Computed values

DFT (PBE) run on 2H delafossite CuInO2, under biaxial strain of +3.6% in the (0001) plane, other dimensions fixed (remark: without LO-TO splitting) finished: top optical phonon = 625 cm⁻¹ [measured: unstrained CuInO2 (3-layer polytype, R-3m): highest zone-centre phonon 678 cm⁻¹ (powder, Raman)]